crystal & symmetry & case & expt. & functional & remark & result \\
\hline
ZrNF & R$\bar{3}$m & - & - & r2SCAN+rVV10 & - & energy of formation -2.76 eV per atom \\
YIn$_3$O$_6$ & Ia$\bar{3}$ & - & - & HSE06 & - & computed least direct gap 3.32 eV; computed band gap with spin-orbit coupling 3.25 eV; density 6.51 g/cm³; energy above competing phases 38 meV/atom \\
NaNb4W2Bi & P4/nmm & - & - & r2SCAN+rVV10 & - & volume 20.0 Å³ per atom \\
Ag$_4$CrF$_7$ & P2$_1$ & - & - & HSE06 & - & computed band gap 2.71 eV \\
Na3SbO & Cm & interstitial H & - & the study of a defect (r2SCAN+rVV10, against HSE06's band edges) & - & defect's formation energy in mid-gap, under the growth that favours it 0.94 eV \\
CsTi$_6$InSnBi$_4$ & R3m & - & - & r2SCAN+rVV10 & - & net moment 0.02 μB per atom \\
Li$_{17}$MnTiTa$_{17}$O$_{36}$ & Cm & - & - & r2SCAN & - & density 9.39 g/cm³; energy above competing phases 53 meV/atom; cohesive energy 6.31 eV/atom \\
InSi$_{23}$ & Pm$\bar{3}$n & (111) slab & - & r2SCAN & on the Si side of (111), next to Si & energy of H2's fragments side by side in r2SCAN -2.16 eV \\
NiO2 & Pnma & - & - & r2SCAN+rVV10 & - & energy of formation -0.92 eV per atom \\
MgPd$_2$Sb & Fm$\bar{3}$m & - & - & r2SCAN+rVV10 & - & volume 16.9 Å³ per atom \\
La3ScO6 & P21/c & - & - & HSE06 & - & computed least direct gap 5.95 eV; computed band gap with spin-orbit coupling 5.87 eV; density 6.10 g/cm³; energy above competing phases 94 meV/atom \\
VRu$_3$ & P6$_3$/mmc & (20$\bar{2}$1) slab & - & r2SCAN & - & surface energy 2.73 J/m² \\
Zn5BeGa2Al10O24 & C2 & - & - & HSE06 & - & computed band gap 5.90 eV \\
YZr3ON3 & Pm-3m & - & - & r2SCAN & - & density 6.94 g/cm³; energy above competing phases 237 meV/atom; cohesive energy 6.85 eV/atom; states at Fermi level 0.35 per eV per atom \\
Be$_2$SeS & Pmc2$_1$ & - & - & HSE06 & - & volume 15.6 Å³ per atom \\
Tl$_2$RuO$_6$ & P4$_2$/mnm & - & - & r2SCAN & - & net moment 0.00 μB per atom \\
In$_2$Al$_2$SbAs$_3$ & C2 & interstitial hydrogen & - & the study of a defect (r2SCAN+rVV10, against HSE06's band edges) & - & defect's formation energy in mid-gap, under the growth that favours it 1.76 eV \\
Be4GeN4 & P42/nmc & - & - & r2SCAN & - & net moment 0.00 μB per atom \\
Ta$_6$Au$_5$C$_4$ & R$\bar{3}$m & (0001) slab & - & r2SCAN & - & adsorption energy of whole H2O in r2SCAN -0.29 eV \\
Li2SnO3 & C2/c & - & Li2SnO3 (β, C2/c): density = 4.98 g/cm³ (single crystal, X-ray density, X-ray diffraction) & r2SCAN & - & density 5.15 g/cm³; energy above competing phases -49 meV/atom; cohesive energy 4.55 eV/atom \\
LiNiSn & P6$_3$/mmc & (10$\bar{1}$2) slab & - & r2SCAN & on (10−12), with the saddle 0.22 eV below the gas & barrier to splitting gaseous H2 in r2SCAN 0 eV \\
Na2La2Cu(BO3)3 & Ima2 & - & - & r2SCAN & - & net moment 0.00 μB per atom \\
TlSr$_2$Cl$_5$ & P2$_1$/c & - & - & r2SCAN+rVV10 & - & density 4.24 g/cm³; energy above competing phases -9 meV/atom; cohesive energy 4.11 eV/atom \\
Ba$_3$Lu$_2$Ag$_2$O$_5$Te$_2$ & I4/mmm & - & - & SCAN & - & volume 20.6 Å³ per atom \\
FeIr4 & I4/m & (120) surface & - & r2SCAN & - & surface energy 2.93 J/m² \\
antifluorite K$_2$O & Fm$\bar{3}$m & - & volume = 22.22 Å³/atom (diffraction) & r2SCAN & - & volume 21.5 Å³ per atom \\
tistarite (Ti$_2$O$_3$) & - & (11$\bar{2}$3) slab & - & r2SCAN & - & surface energy 1.57 J/m² \\
double perovskite Ca$_2$AlTaO$_6$ & - & (110) slab & - & r2SCAN & - & surface energy 1.48 J/m² \\
K$_2$Pt$_8$Zn & R$\bar{3}$m & - & - & r2SCAN & - & bulk modulus 147 GPa \\
Sc$_3$BO$_6$ & Pnma & - & - & HSE06 & - & computed band gap 6.11 eV \\
CsSbO$_3$ & R$\bar{3}$ & (0001) slab & - & r2SCAN+rVV10 & - & surface energy 0.14 J/m² \\
SrZn$_2$As$_2$ & P$\bar{3}$m1 & - & - & r2SCAN+rVV10 & - & volume 22.1 Å³ per atom \\